In the lab, unstrained Ti3Ag (P4/mmm) shows a volume of 17.31 Å³/atom (diffraction).
Task: estimate the LDA result for Ti3Ag in Pm-3n (-3% biaxial strain in the (001) plane).
Answer: average volume per atom 15.2 Å^3/atom

In the lab, EuAg5 (P6/mmm) shows a volume of 21.17 Å³/atom (diffraction).
Q: What does HISS give for EuAg5 in F-43m?
A: The average volume per atom is 21.3 Å^3/atom.

Q: What does MS1 give for NaIrTe2 in P63/mmc (-1.5% biaxial strain in the (0001) plane)?
A: The average volume per atom is 25.4 Å^3/atom.

Q: What does GFN1-xTB (tight binding) give for AlGa2PAs2 in I-4m2?
A: The average volume per atom is 22.7 Å^3/atom.

Q: What does OFR2 give for Cs2KMoCl6 in Fm-3m?
A: The average volume per atom is 30.3 Å^3/atom.

Task: estimate the HSE result for ZnNbPt2 in P4/mmm.
Answer: average volume per atom 15.1 Å^3/atom

Q: What does r²SCAN give for PtNiGeSi in Pmm2 (at 2.5 GPa)?
A: The average volume per atom is 13.7 Å^3/atom.

Task: estimate the GGA-PBEsol result for B4SbAs3 in P-43m.
Answer: average volume per atom 14.7 Å^3/atom

Task: estimate the r²SCAN result for LiVF6 in C2/m (remark: doubtful: two programs disagree under PBEsol).
Answer: average volume per atom 12.6 Å^3/atom

Q: What does LAK give for hexagonal Pd2Ge (biaxial ε_∥ = -2%, (0001) plane)?
A: The average volume per atom is 15.9 Å^3/atom.

Experimentally, Ca2P2O7 (P41) has a volume of 12.27 Å³/atom (diffraction).
Q: What does SCAN+rVV10 give for Ca2P2O7 in C2/m?
A: The average volume per atom is 12.9 Å^3/atom.

Q: What does HSE give for IrCuAl2 in P-6m2?
A: The average volume per atom is 14.0 Å^3/atom.

Task: estimate the GGA-PBEsol result for Cs2TeBr3Cl3 in Cm (remark: doubtful: it relaxed to a cell whose proportions differ from the given one's by over 8%).
Answer: average volume per atom 33.8 Å^3/atom

Task: estimate the AM05 result for Cu3AsSe2S2 in Cmm2.
Answer: average volume per atom 19.5 Å^3/atom

Task: estimate the r²SCAN result for Ga3SbN2 in Cmc2_1.
Answer: average volume per atom 15.6 Å^3/atom

Q: What does PET-OMAD-S (machine-learned potential) give for Ba2N2Cl in C2/c?
A: The average volume per atom is 22.8 Å^3/atom.